Calculated properties

Compound; Symmetry; Case; Theory; Remark; Result; experiment
ordered Hg0.25Zn0.75O; #31; point defect Au(Hg), substituted fraction x = 1/4; HISS; -; "computed largest spacing between adjacent energy levels near the Fermi level 1.608 eV; computed ε(lowest unoccupied) − ε(highest occupied) 1.608 eV; total magnetization of the cell 1 Bohr magnetons; largest local magnetic moment (spin contribution) 0.421 Bohr magnetons"; -
stannite ZnCu2SiTe4; -; point defect Pt(Si), substituted fraction x = 1/4; HSE; -; "computed largest spacing between adjacent energy levels near the Fermi level 0.257 eV; computed ε(lowest unoccupied) − ε(highest occupied) 0.000 eV"; undoped ZnCu2SiTe4 (stannite, I-42m): band gap 1.47 eV (300 K, direct)
ilmenite CdSnO3; R-3; Cr substituting for Sn, 1 in 8; HSE; doubtful; computed largest spacing between adjacent energy levels near the Fermi level 2.406 eV; undoped CdSnO3 (ilmenite, R-3): band gap 3.07 eV
ordered Mg0.2Hg0.4Zn0.4Te; #160; -; r²SCAN; -; "computed largest spacing between adjacent energy levels near the Fermi level 0.652 eV; computed ε(lowest unoccupied) − ε(highest occupied) 0.652 eV"; -
Sn2HfBa3O9; #164; point defect Na(Ba) (site 2 of 2), substituted fraction x = 1/9; HSE; -; "computed largest spacing between adjacent energy levels near the Fermi level 4.198 eV; computed ε(lowest unoccupied) − ε(highest occupied) 0.000 eV; largest local magnetic moment (spin contribution) 0.047 Bohr magnetons"; -
ordered In0.25Ga0.75Se0.75S0.25; #160; -; rVV10; -; "computed largest spacing between adjacent energy levels near the Fermi level 0.252 eV; computed ε(lowest unoccupied) − ε(highest occupied) 0.252 eV"; -
GaAlAs2; Pm; neutral Ga vacancy (site 1 of 3), 48-atom cell; HSE; -; "computed largest spacing between adjacent energy levels near the Fermi level 1.649 eV; computed ε(lowest unoccupied) − ε(highest occupied) 0.000 eV"; -
S4O15I2; #1; point defect Se(I) (site 1 of 2), 25% Se substitution; r²SCAN+rVV10; -; "computed largest spacing between adjacent energy levels near the Fermi level 1.719 eV; computed ε(lowest unoccupied) − ε(highest occupied) 1.099 eV"; -
ordered W0.25Mo0.75S0.25Te1.75; #8; -; LDA; -; "computed largest spacing between adjacent energy levels near the Fermi level 0.585 eV; computed ε(lowest unoccupied) − ε(highest occupied) 0.585 eV"; -
ordered Ga0.25Al0.75N; #4; point defect In(Ga), substituted fraction x = 1/4; mTASK; -; "computed largest spacing between adjacent energy levels near the Fermi level 4.761 eV; computed ε(lowest unoccupied) − ε(highest occupied) 4.761 eV"; Ga0.25Al0.75N (alloy, wurtzite, P63mc): band gap 5.25 eV (film, 300 K, deep-UV photoluminescence)
ordered Cd0.5Zn0.5Te; #115; point defect Mn(Zn), substituted fraction x = 1/8; HSE; -; "computed largest spacing between adjacent energy levels near the Fermi level 1.706 eV; computed ε(lowest unoccupied) − ε(highest occupied) 1.706 eV; total magnetization of the cell 5 Bohr magnetons; largest local magnetic moment (spin contribution) 4.631 Bohr magnetons"; -
thortveitite-type Sc2Ge2O7; C2/m; V substituting for Ge, 25% V; HISS; -; "computed largest spacing between adjacent energy levels near the Fermi level 4.238 eV; computed ε(lowest unoccupied) − ε(highest occupied) 4.238 eV; total magnetization of the cell 1 Bohr magnetons; largest local magnetic moment (spin contribution) 0.807 Bohr magnetons"; -
Al7P5As2; #8; point defect P(Al)^{0} (site 2 of 7), supercell size: 42 atoms; GGA-PBEsol; doubtful: the moment doesn't fit the electron count, so bands are partly filled on this k-mesh; "computed largest spacing between adjacent energy levels near the Fermi level 1.016 eV; computed ε(lowest unoccupied) − ε(highest occupied) 0.000 eV"; -
Mn3Cr3O8; #12; -; r²SCANh; not the ground state; "computed largest spacing between adjacent energy levels near the Fermi level 1.459 eV; computed ε(lowest unoccupied) − ε(highest occupied) 1.459 eV; largest local magnetic moment (spin contribution) 4.210 Bohr magnetons"; -
ordered Mg0.75Zn0.25O; #15; point defect Na(Mg) (site 2 of 2), substituted fraction x = 1/12; HSE; doubtful: the k-mesh, or the interpolation on it, may be too coarse; "computed largest spacing between adjacent energy levels near the Fermi level 4.216 eV; computed ε(lowest unoccupied) − ε(highest occupied) 0.172 eV; total magnetization of the cell 1 Bohr magnetons; largest local magnetic moment (spin contribution) 0.231 Bohr magnetons"; -
InAl3P2As2; Amm2; -; MVS; -; "computed largest spacing between adjacent energy levels near the Fermi level 1.623 eV; computed ε(lowest unoccupied) − ε(highest occupied) 1.623 eV"; -